According to HSE06, zinc-blende MgTe has a computed minimum direct band gap of 3.27 eV, a computed SOC-corrected band gap of 2.99 eV, a ρ_calc of 3.73 g cm⁻³ and a formation energy ΔE_cp relative to the most competing phases of -505 meV atom⁻¹. In the lab, MgTe (F-43m) shows a band gap of 3.4 eV (zincblende, direct, low temperature) and a band gap of 3.6 eV. In the lab, MgTe (phase not stated) shows a density of 3.86 g/cm³.
At the HSE06 level, Li2BaGeS4 (I-42m) shows a computed minimum direct band gap of 3.25 eV, a computed SOC-corrected band gap of 3.25 eV, a ρ_calc of 3.25 g cm⁻³ and a formation energy ΔE_cp relative to the most competing phases of -23 meV atom⁻¹. In the lab, Li2BaGeS4 (I-42m) shows a band gap of 3.66 eV (powder), a band gap of 3.66 eV (tetragonal) and a density of 3.303 g/cm³ (tetragonal, X-ray density).
At the HSE06 level, MgGeAs2 (I-42d) shows a computed minimum direct band gap of 1.57 eV and a computed SOC-corrected band gap of 1.51 eV.
At the HSE06+D3 level, ScSbS3 (Pnma) shows a computed minimum direct band gap of 2.11 eV, a ρ_calc of 4.02 g cm⁻³ and a formation energy ΔE_cp relative to the most competing phases of -1 meV atom⁻¹.
At the HSE06 level, CaSiTeO6 (P312) shows a computed minimum direct band gap of 5.91 eV, a computed SOC-corrected band gap of 5.64 eV, a ρ_calc of 4.55 g cm⁻³ and a formation energy ΔE_cp relative to the most competing phases of 14 meV atom⁻¹.
At the PBE0 level, ilmenite MgTiO3 shows a computed minimum direct band gap of 6.16 eV, a ρ_calc of 3.92 g cm⁻³ and a formation energy ΔE_cp relative to the most competing phases of -10 meV atom⁻¹. In experiments on it, the band gap is 3.7 eV (geikielite) and the density is 3.85 g/cm³.
According to r²SCAN, CaPbTeO6 (P312) has a computed minimum direct band gap of 2.52 eV.
At the HSE06 level, Ag2MgGeTe4 (I-42m) shows a computed minimum direct band gap of 0.81 eV.
At the HSE06 level, ZnBeTe2 (P-4m2) shows a computed minimum direct band gap of 2.81 eV.
At the HSE06 level, ordered Cd0.2Zn0.8Se0.8S0.2 (Imm2) shows a computed minimum direct band gap of 2.24 eV, a ρ_calc of 5.08 g cm⁻³ and a formation energy ΔE_cp relative to the most competing phases of 13 meV atom⁻¹.
At the HSE06 level, AgCuZnSnTe4 (I-4) shows a computed minimum direct band gap of 0.92 eV.
At the HSE06 level, HgIn4P4S (R3m) shows a computed minimum direct band gap of 1.17 eV and a computed SOC-corrected band gap of 1.13 eV.